Simulation summary

Crystal; Space group; System; Functional; Calculated electronic band gap [eV]; experiment
MgK₂SiS₄; I4̄; -; HSE06; 4.64; -
VTaYLuO₈; I4̄; -; r2SCAN; 3.25; -
antiperovskite SnCo₃C; -; -; r2SCAN; 0.00; -
Lu2ZrSeS4; Cm; -; r2SCAN; 1.52; -
ordered Cs₀.₅Li₀.₅GaBr₃; R3; -; DD-RSH-CAM with spin-orbit coupling; 5.26; -
tetragonal BiOI; P4/nmm; -; HSE06; 2.33; band gap 1.71 eV (powder, optical absorption edge)
CrFeLi₂O₄; P2/c; -; r2SCAN+U; 2.03; -
tetragonal YOCl; P4/nmm; -; HSE06; 6.45; -
K2Mn2TeO6; C2/m; -; r2SCAN+U; 1.88; -
InK₃F₆; P2₁/c; -; HSE06; 7.71; -
Ir₆Mn₆Re; P4/mmm; -; r2SCAN; 0.00; -
CuTlO₃; R3c; -; r2SCAN; 0.59; -
Na₃NbO₈; I4̄2m; -; HSE06; 4.58; -
BaMgPb; P4/nmm; -; HSE06 with spin-orbit coupling; 0.00; -
HfONH; P-421m; -; HSE06; 4.67; -
TiZrGe; P4/nmm; no spin; r2SCAN; 0.00; -
CuLi₃I₄; P4̄3m; -; DD-r2SCANH with spin-orbit coupling; 5.21; -
PtKF₃; Pm3̄m; -; r2SCAN; 1.10; -
Au₃RbSe₂; P3̄m1; -; HSEsol; 2.06; -
PtIBr; P2₁/c; -; HSE06; 2.30; -
Ca₄LiB₃N₆; Im3̄m; -; r2SCAN; 2.73; -
Ca2LaMg; P4/mmm; -; r2SCAN; 0.00; -
Hf₃Tl₂Se₄Br₆; P3̄; -; HSE06; 1.19; -
MoTaO₄; P2/c; -; r2SCANh; 2.30; -